Within DFT-r2SCAN, monoclinic AgKGeS$_3$ in P2$_1$ (remark: doubtful) is found to have a unit-cell edge length a of 7.060 Å.

trigonal Pb$_2$TiS$_4$Se$_2$ in P$\bar{3}$m1 was studied in PBE+D3(BJ), where its density of electronic states g(E) within roughly 0.2 eV on either side of the Fermi level equals 0.452 states/eV per atom.

Within DFT (LDA), trigonal Al$_2$InP$_2$As in P3m1 is found to have a hole effective mass m$_h$* harmonically averaged over directions of 0.218 mₑ.

willemite-II Si$_3$N$_4$ ((111) in-plane biaxial strain of +1%) was studied in SevenNet-l3i5+D3(BJ) (machine-learned potential), where its atomic volume equals 9.7 A^3/atom. Experimentally, unstrained Si3N4 (P63/m) has a volume of 10.40 Å³/atom (295 K, diffraction).